First-principles data

[r²SCAN] TlTaS3 in Pnma: volume per atom = 23.8 Å³ per atom; vs experiment: volume = 22.97 Å³/atom (diffraction)
[GGA-PBE] VFe₆Ge₆ in P6/mmm, no. 191: volume per atom = 13.4 Å³ per atom
[HSEsol] LuCuMg₃S₅ in P3m1, no. 156: magnetization M = 0.00 μB/atom
[r²SCAN] Ba₂Os₃Ir₉P₄ in I4mm, no. 107: magnetization M = 0.00 μB/atom
[r²SCAN] SrAu₂(CN)₄ in P4/mmm, no. 123: magnetization M = 0.00 μB/atom
[GGA-PBE] Ti₉O in Cm, no. 8: volume per atom = 16.0 Å³ per atom
[r²SCAN] Sr₂CdUO₆ in P2₁/c, no. 14: ΔEf = -2.97 eV per atom
[GGA-PBE] lutetium tantalate in P2/c, no. 13: calculated band gap = 4.35 eV
[HSE06+D3] TlCrS2 in R3m: calculated band gap = 0.31 eV
[r²SCAN] Cs₃PO₃S in Pnma, no. 62: ΔEf = -2.10 eV per atom
[r²SCAN] Na₂AgSb in Cmcm, no. 63: volume per atom = 26.2 Å³ per atom; vs experiment: volume = 26.50 Å³/atom (diffraction)
[r²SCAN] CeAl8 in I4/mmm: volume per atom = 18.5 Å³ per atom
[r²SCAN] RbLuS2 in P63/mmc: calculated band gap = 2.72 eV; vs experiment: RbLuS2 (R-3m): band gap = 4.0 eV (doped, band edge in photoluminescence excitation)
[HSE] MgAl₃TiN₅ in P3m1, no. 156: volume per atom = 10.6 Å³ per atom
[GGA-PBE] HBO2 in P212121: density = 2.47 g/cm^3, energy above the lowest-energy combination of other phases = 59 meV per atom, atomization energy per atom = 5.54 eV per atom; vs experiment: HBO2 (cubic, P-43n): density = 2.487 g/cm³ (single crystal)
[r2SCAN+rVV10] RbCaAs in P4/nmm, no. 129: energy liberated on incorporation of O₂ = 9.17 eV per molecule, O₂ uptake by weight in the first reaction step = 8.0 %